DFT results

With MACE-MPA-0 (machine-learned potential), we obtain for α-quartz SiO2 in P3_121 an elastic Debye temperature of 565.1 K. Measurements on it find a Debye temperature of 572 K (alpha-quartz, single crystal, 298 K, from elastic constants).
With PBEsol, we obtain for GeSb2O6 in P-31m an elastic Debye temperature of 412.8 K.
With MACE-MPA-0 (machine-learned potential), we obtain for FeTaO4 in F222 an elastic Debye temperature of 440.8 K.
Calculations on wurtzite CdSe in P63mc with PBEsol yield an elastic Debye temperature of 180.7 K. As measured, CdSe (P63mc) has a Debye temperature of 181 K.
With r2SCAN, we obtain for Al5N4As in I-4 an elastic Debye temperature of 747.1 K.
With PBEsol, we obtain for LiInSe2 in P-4m2 an elastic Debye temperature of 195.5 K. As measured, LiInSe2 (Pna21) has a Debye temperature of 265 K (calorimetric, adiabatic microcalorimetry from 2 K).
Calculations on MgAl2HfO6 in P4/mmm with PBE yield an elastic Debye temperature of 675.5 K.
With r2SCAN, we obtain for Y2Lu5GaN8 in P4/mmm an elastic Debye temperature of 522.4 K.
With PET-MAD-S 1.6 (machine-learned potential), we obtain for GeSi4C5 in Imm2 an elastic Debye temperature of 995.6 K.
Calculations on GaAlBSb3 in C2221 with MACE-MPA-0 (machine-learned potential) yield an elastic Debye temperature of 250.4 K.
Calculations on In5AlSbPAs4 in Pm with PET-OMat-S (machine-learned potential) yield an elastic Debye temperature of 240.6 K.
With PBE, we obtain for GaAlNAs in Pmm2 (keeping the GaAlNP lattice) an elastic Debye temperature of 418.6 K.
Calculations on RuP2 in Pnnm (on the lattice of RuAs2) with PBEsol yield an elastic Debye temperature of 567.3 K.
Calculations on Co in Fm-3m with PBE yield an elastic Debye temperature of 507.3 K. Experiment gives Co (Fm-3m) a Debye temperature of 410 K (cubic).
With PBEsol, we obtain for VNbC2 in P4/mmm an elastic Debye temperature of 856.0 K.
With PET-OMAD-S (machine-learned potential), we obtain for HfVSiGe in Cm an elastic Debye temperature of 296.5 K.